First-principles data

(001)-oriented LiGaSi2O6 clinopyroxene surface (space group No. 15), d_slab = 7.4 Å by DFT (PBEsol) → electron affinity 4.20 eV
Hf4BC3 (space group No. 221), neutral Hf vacancy defect (next to 6 C), vs. pure elements, 32 atoms/cell by rSCAN (remark: doubtful: it includes the strain energy of another functional's geometry) → defect formation energy 10.22 eV
Mg3Ir3ZnGa2 (space group No. 189), Pt incorporated on the Ir sublattice, sublattice concentration 1/9 by r2SCAN meta-GGA → substitution energy -0.52 eV
Hf3ZrS7Se (space group No. 156), Te incorporated on the S sublattice (site 1 of 7), sublattice concentration 1/28 by r2SCAN meta-GGA → calculated widest gap near the Fermi level 0.763 eV, calculated gap between filled and empty levels 0.763 eV
Fe3Ni (space group R-3m), (0001) surface, 4.0 Å film by HSE06 hybrid DFT → work function 3.68 eV
(100)-oriented InGaSSe surface (space group No. 31), d_slab = 3.9 Å by DFT (PBEsol) → ionization energy 5.61 eV
(100)-oriented Ca2Zr3O8 surface (space group No. 12), d_slab = 5.2 Å by HSE06 hybrid DFT → calculated band gap 4.49 eV
Ti2Pd3 (space group Cmcm), (110) surface, 4.4 Å film by r2SCAN meta-GGA → density of states within about 0.2 eV of the Fermi level 1.056 states/eV per atom
K2B2S7 (space group No. 2), neutral S vacancy defect (site 2 of 4), 44-atom simulation cell by r2SCAN meta-GGA → calculated widest gap near the Fermi level 2.644 eV, calculated gap between filled and empty levels 2.644 eV
MgCd5SeTe5 (space group No. 6), neutral Te vacancy defect (site 1 of 5), 24-atom simulation cell by r2SCAN meta-GGA → calculated widest gap near the Fermi level 1.197 eV, calculated gap between filled and empty levels 1.197 eV
IrCo5Al2 (space group No. 38), neutral Al antisite on the Ir site, 32-atom simulation cell by r2SCAN meta-GGA → mean outward shift of the defect site's first shell of neighbours -0.017 Å, largest shift of a host atom 0.114 Å
Ca2LaNi (space group No. 99) by DFT (PBEsol) → density of states within about 0.2 eV of the Fermi level 0.966 states/eV per atom, mean Fermi velocity 2.436 10⁵ m/s
YMn2PN (space group No. 63) by HSE06 hybrid DFT → calculated band gap 0.00 eV
Ba3Ag7In2 (space group No. 166) by DFT (PBEsol) → bulk modulus 51 GPa
Y4FeZn3 (space group No. 123) by PBEsol+DMFT → largest lasting moment of a d shell in the paramagnet 1.780 μB, largest instantaneous moment of a d shell 2.302 μB
(110)-oriented Cs2NaScH6 surface (space group No. 225), d_slab = 12.5 Å by HSE06 hybrid DFT → electron affinity 1.66 eV
KInSbH (space group R3m) by r2SCAN meta-GGA → volume 29.3 Å³/atom
RuPdAs (space group No. 216), neutral As self-interstitial, 48-atom simulation cell by r2SCAN meta-GGA → largest shift of a host atom 0.129 Å
CdHgTe2 (space group P3m1), (11-20) surface, 6.9 Å film by DFT (PBEsol) → electron affinity 3.87 eV
(10-10)-oriented niobium surface (space group No. 194), d_slab = 14.1 Å by HSE06 hybrid DFT → calculated band gap 0.00 eV; vs measured: bulk Nb (Im-3m): band gap 0 eV (a metal, no gap)
ordered Hf0.8Ti0.2S2 (space group No. 164) by DD-RSH-CAM → calculated widest gap near the Fermi level 1.512 eV, calculated gap between filled and empty levels 1.512 eV
Cd3Zn2Te4Se (space group No. 8) by WC → mean electron mass 0.06 m_e
Y2Pd2Al (space group No. 127), neutral Pd vacancy defect, 30-atom simulation cell by HSE06 hybrid DFT → density of states within about 0.4 eV of the Fermi level 0.498 states/eV per atom
La2Pt3AgSn4 (space group No. 115), Ge incorporated on the Sn sublattice (site 2 of 3), sublattice concentration 1/16 by DFT (PBEsol) → density of states within about 0.4 eV of the Fermi level 0.463 states/eV per atom
TaNb2Rh3 (space group P4/mmm) by r2SCAN meta-GGA → density of states within about 0.4 eV of the Fermi level 0.776 states/eV per atom
CuBiO3 (space group Pnma), (100) surface, 6.6 Å film by PBEsol+DMFT → largest lasting moment of a d shell in the paramagnet 0.144 μB, largest instantaneous moment of a d shell 0.785 μB, mass enhancement of the quasiparticles 1.135
Cd2TaPd9 (space group No. 123) by r2SCAN meta-GGA → volume 15.7 Å³/atom
V2CrCo (space group No. 123) by PET-OMat-S (machine-learned potential) → shear modulus (Hill average) 69.68 GPa, Young's modulus (Hill average) 187.4 GPa, elastic constant C11 308.8 GPa, elastic constant C12 157.3 GPa, elastic constant C13 139.1 GPa, elastic constant C33 325.8 GPa
ScBiSe3 (space group No. 11) by DFT (PBEsol) → hole mass (harmonic mean over directions) 0.455 m_e
Ag6Cu (space group No. 148) by MGGAC → density of states within about 0.2 eV of the Fermi level 0.257 states/eV per atom
La4InGa2 (space group No. 166) by HSE06 hybrid DFT (remark: doubtful: it includes the strain energy of another functional's geometry) → energy of formation -0.49 eV/atom
barium zirconate (space group No. 140) by r2SCAN meta-GGA (remark: doubtful: two programs disagree under PBEsol) → elastic Debye temperature 528.9 K; vs measured: BaZrO3 (Pm-3m): Debye temperature 544 K (from elastic constants, ultrasonic pulse echo)